Experimentally, Nb2O5 (phase not stated) has a band gap of 3.4 eV (approximate). According to HSE06@PBE, Nb2O5 (Pmmn) has a calculated bandgap energy of 4.20 eV. At the LDA level, a 2D slab of Bi1 Sb1 Te3 (R3m) (number of layers: 2) shows a calculated bandgap energy of 0.41 eV. According to HSE06@PBE, a 2D slab of Hf1 Pt1 Se4 (C2/m) (1L nanosheet) has a calculated bandgap energy of 1.21 eV. Measurements on bulk ZrO2 (P21/c) find a band gap of 5.5 eV. At the GGA-PBEsol level, the (1 1 0) face of anatase-type zirconium oxide (I41/amd) (4.2 Å thick film) shows a calculated bandgap energy of 2.72 eV. At the r²SCAN level, Al1 Ga2 In1 O6 (R3) shows a calculated bandgap energy of 3.39 eV. According to r²SCAN, Si4 Ti1 Zr1 (Pmmn) has a calculated bandgap energy of 0.00 eV. At the HSE06@PBE level, a 2D slab of indium(II) telluride shows a calculated bandgap energy of 2.34 eV. According to LDA, a 2D slab of Ge1 I2 La1 Y1 (R3m) (number of layers: 2) (remark: doubtful: the gap is so narrow that the bands may be crossed or inverted) has a calculated bandgap energy of 0.06 eV. At the GGA-PBE level, matlockite-type BaFI (P4/nmm) shows a calculated bandgap energy of 4.30 eV. At the HSE06 level, Cs2 H6 Mn1 (Fm-3m) shows a calculated bandgap energy of 4.30 eV. According to GGA-PBE, the (100) surface of YSc4N5 (C2/m) (9.4 Å film) has a calculated bandgap energy of 0.65 eV. According to WC, the (1 0 0) face of Nb3 S8 Ta1 (Cmmm) (4.2 Å thick film) has a calculated bandgap energy of 0.00 eV. Experiment gives bulk NaBi (P4/mmm) a band gap of 0 eV (a metal, no gap). According to GGA-PBE, the (101) surface of NaBi (P4/mmm) (8.5 Å film) has a calculated bandgap energy of 0.00 eV. At the GGA-PBE level, the (1 0 0) face of O6 Sn1 Sr2 Ti1 (I4/m) (5.7 Å thick film) shows a calculated bandgap energy of 2.92 eV. In the lab, bulk Co2 Eu1 Si2 (I4/mmm) shows a band gap of 0 eV (a metal, no gap). At the GGA-PBE level, the (1 0 1) face of Co2 Eu1 Si2 (I4/mmm) (7.3 Å thick film) shows a calculated bandgap energy of 0.00 eV. At the GGA-PBE level, Co2Ni3Cu2 (R3m) shows a calculated bandgap energy of 0.00 eV.